HfCr₄C₅ (space group R3̄m, #166) | r2SCAN meta-GGA | spin polarisation near the Fermi level 43.70 % | largest spin moment on one atom 1.808 μB
2H-AgNiO2 (space group P63/mmc) | GGA-PBE (remark: doubtful) | spin polarisation near the Fermi level 76.71 %
CrTiNbN₃ (space group P3̄m1, #164), P3̄m1 ordering, 33% unlike pairs | GGA-PBEsol | spin polarisation near the Fermi level 3.19 %
RbFe2Se3 (space group Cmcm), on the lattice of CsFe2Se3 | GGA-PBE | spin polarisation near the Fermi level 28.60 % | largest spin moment on one atom 2.622 μB
Fe₂Co₃Ag₃ (space group P4mm, #99), uniaxial strain ε = +2.4% along [100] | AM05 (remark: doubtful) | spin polarisation near the Fermi level -52.30 %
Hf₂Nb₂CrN₅ (space group R3m, #160), biaxially strained by -3% in the (0001) plane | GGA-PBEsol (remark: doubtful) | spin polarisation near the Fermi level -2.64 %
W₂CoGa (space group Fm3̄m, #225) | GGA-PBE | spin polarisation near the Fermi level -48.14 %
SrCaRu₂O₆ (space group P4/mmm, #123), at a pressure of 8 GPa | PBEsol+D3(BJ)-ATM | spin polarisation near the Fermi level 9.24 %
HoPtBi (space group F4̄3m, #216) | WC (remark: doubtful) | spin polarisation near the Fermi level -90.89 %
YTi₄Cu₃O₁₂ (space group Im3̄, #204), uniaxial strain ε = +0.8% along [111] | GGA-PBE (remark: doubtful: the average over energy may be far from the value at the Fermi level itself, and can even change the other way) | spin polarisation near the Fermi level -74.04 %
Re₃Co₃Pt₂ (space group Amm2, #38) | GGA-PBEsol | spin polarisation near the Fermi level -11.71 % | largest spin moment on one atom 1.363 μB
Sr₂TiRuO₆ (space group P4/mmm, #123) | revPBE (remark: doubtful) | spin polarisation near the Fermi level 20.54 % | largest spin moment on one atom 0.334 μB
Ti₄Cu₅Ni (space group P4/mmm, #123), keeping the Ti₄Co₅Ni lattice | GGA-PBE | spin polarisation near the Fermi level 5.61 %
Cu₂CdSnO₄ (space group P3̄m1, #164), (0001) plane strained biaxially by +3.6%, remaining dimensions unchanged | GGA-PBEsol | spin polarisation near the Fermi level -41.02 % | largest spin moment on one atom 0.186 μB | mean in-plane stress, positive in tension 5.800 GPa
FeCoB (space group Ima2, #46), (001) plane strained biaxially by +1.5%, remaining dimensions unchanged | DFT-LDA | spin polarisation near the Fermi level -28.62 % | largest spin moment on one atom 1.823 μB | energy relative to the unstrained cell 7.210 meV/atom | mean in-plane stress, positive in tension 9.323 GPa
WNb₂VO₈ (space group Pm, #6), uniaxial strain ε = +1.5% along [100] | GGA-PBEsol | spin polarisation near the Fermi level 21.08 % | largest spin moment on one atom 1.207 μB | energy relative to the unstrained cell 1.269 meV/atom | uniaxial stress, positive in tension 2.359 GPa
CrNb₃S₆ (space group P6₃22, #182), ferromagnetic order | GGA-PBEsol | spin polarisation near the Fermi level 48.97 %
LuVO₃ (space group Pm3̄m, #221), keeping the PrVO₃ lattice | GGA-PBEsol (remark: doubtful) | spin polarisation near the Fermi level 24.85 % | largest spin moment on one atom 0.406 μB [lab value: unstrained LuVO3 (Pnma): ordered moment 1.2 μB (single crystal, for V, single-crystal neutron diffraction and spherical neutron polarimetry)]
KFe₂Sb₂ (space group I4/mmm, #139) | WC | spin polarisation near the Fermi level 12.40 % | largest spin moment on one atom 2.102 μB
PdFeCo₃Ni₃ (space group P4mm, #99) | GGA-PBEsol | spin polarisation near the Fermi level -70.19 % | largest spin moment on one atom 2.709 μB
Cs₂NaCoF₆ (space group Fm3̄m, #225), uniaxial strain ε = -1% along [111] | GGA-PBE | spin polarisation near the Fermi level -100 % | largest spin moment on one atom 3.009 μB
Sr₂WMoO₆ (space group Fm3̄m, #225) | LDA+U (remark: doubtful) | spin polarisation near the Fermi level -99.87 %
MgCrF₄ (space group Cmmm, #65) | GGA-PBE | spin polarisation near the Fermi level 100 %
SnMoN₂Br₂ (space group P6̄m2, #187) | GGA-PBE | spin polarisation near the Fermi level 29.71 %